Computed values

FeNbO4 (Cmmm)
functional: mBEEF
remark: not the ground state
mean atomic volume: 11.2 A^3/atom
experiment: FeNbO4 (P2/c): volume = 10.82 Å³/atom (diffraction)

PbMgSeTe (R3m)
functional: DFT (r2SCAN)
mean atomic volume: 27.7 A^3/atom

YInSSe (R3m)
functional: PET-OMat-S (machine-learned potential)
mean atomic volume: 28.0 A^3/atom

WRu2Pt (P4/mmm)
functional: BEEF-vdW
mean atomic volume: 14.8 A^3/atom

Al₄P₂AsSb (R3m), +3% biaxial strain in the (0001) plane
functional: PET-OMAD-S (machine-learned potential)
mean atomic volume: 24.0 A^3/atom

Lu₂TaNbSe₈ (C2)
functional: r²SCAN+SOC
mean atomic volume: 24.2 A^3/atom

FeB (Cmcm), -1.2% biaxial strain in the (001) plane
functional: DFT-PBEsol
mean atomic volume: 7.7 A^3/atom
experiment: unstrained FeB (Pnma): volume = 8.23 Å³/atom (300 K, diffraction)

Cd₂HgSe₂Te (P3m1)
functional: DFT (LDA)
mean atomic volume: 29.9 A^3/atom

Cd6Zn2SSe7 (P3m1), +3% biaxial strain in the (0001) plane
functional: HISS
mean atomic volume: 27.6 A^3/atom

LiGaSe₂ (P3m1)
functional: PET-OMat-S (machine-learned potential)
mean atomic volume: 24.2 A^3/atom
experiment: LiGaSe2 (Pna21): volume = 22.98 Å³/atom (diffraction)

Ag₄TiTe₄ (I4̄2m), -1.5% biaxial strain in the (110) plane
functional: PET-OMAD-S+D3(BJ) (machine-learned potential)
mean atomic volume: 26.6 A^3/atom

CoIr₃Ni (Cm)
functional: hybrid DFT (HSE06)
remark: doubtful
mean atomic volume: 13.3 A^3/atom

SrLiO2 (P4/mmm)
functional: PBEsol+D3(BJ)
mean atomic volume: 12.8 A^3/atom

AgGaTe2 (I-42d)
functional: hybrid DFT (HSE06)
mean atomic volume: 30.8 A^3/atom
experiment: volume = 29.51 Å³/atom (diffraction)

CoGa₂ (P4/mmm)
functional: r²SCAN+rVV10
mean atomic volume: 14.5 A^3/atom

Li₂SOH₂ (Pmn2₁)
functional: hybrid DFT (HSE06)
mean atomic volume: 11.1 A^3/atom

Na₂ZnSnS₄ (I4̄2m)
functional: DFT-PBEsol
mean atomic volume: 24.5 A^3/atom

Ru₃Zn₂Si (Cmmm)
functional: DFT-PBEsol
mean atomic volume: 12.9 A^3/atom

Mg₃TaNb₂N₆ (C2/m)
functional: DFT-PBEsol
mean atomic volume: 10.3 A^3/atom

Ge₅Se₆ (C2/m)
functional: DFT-PBEsol
mean atomic volume: 21.9 A^3/atom

Hf₃PtSe₈ (P3̄m1), -0.8% biaxial strain in the (0001) plane
functional: r²SCAN+D3(BJ)
mean atomic volume: 24.0 A^3/atom

T′-La₂CuO₄, -1% biaxial strain in the (001) plane
functional: DFT (r2SCAN)
mean atomic volume: 14.2 A^3/atom
experiment: unstrained La2CuO4 (Cmce): volume = 13.63 Å³/atom (diffraction)

alpha-GeTe (R3m), +0.5% uniaxial strain along [1-100]
functional: hybrid DFT (HSE06)
mean atomic volume: 27.6 A^3/atom
experiment: unstrained GeTe (Fm-3m): volume = 27.27 Å³/atom (diffraction)

SrO₂ (Immm), at 2.5 GPa
functional: PET-MAD-S 1.6 (machine-learned potential)
mean atomic volume: 14.8 A^3/atom
experiment: SrO2 (I4/mmm) at ambient pressure: volume = 13.76 Å³/atom (diffraction)

cubic BAs, +1.5% uniaxial strain along [001]
functional: r²SCAN+D3(BJ)-ATM
mean atomic volume: 13.7 A^3/atom
experiment: unstrained BAs (F-43m): volume = 13.63 Å³/atom (diffraction)

BaYSe₂F (P4/mmm), -3% biaxial strain in the (001) plane
functional: PET-MAD-S 1.6 (machine-learned potential)
mean atomic volume: 25.9 A^3/atom

In₂Te (R3̄m)
functional: MACE-MPA-0 (machine-learned potential)
mean atomic volume: 32.9 A^3/atom

Cs₂S (Fm3̄m)
functional: AM05
mean atomic volume: 45.0 A^3/atom
experiment: Cs2S (Pnma): volume = 39.93 Å³/atom (diffraction)

chalcopyrite MgSiP₂
functional: DFT-PBEsol
mean atomic volume: 20.7 A^3/atom
experiment: volume = 20.65 Å³/atom (diffraction)

HfZrTiSe₆ (P312)
functional: BEEF-vdW
mean atomic volume: 26.6 A^3/atom

InGaAl₂Sb₂As₂ (Cm), +2.4% uniaxial strain along [010]
functional: hybrid DFT (HSE06)
mean atomic volume: 27.5 A^3/atom

HfNbC₂ (Pmmn)
functional: PET-OMAD-S (machine-learned potential)
mean atomic volume: 11.6 A^3/atom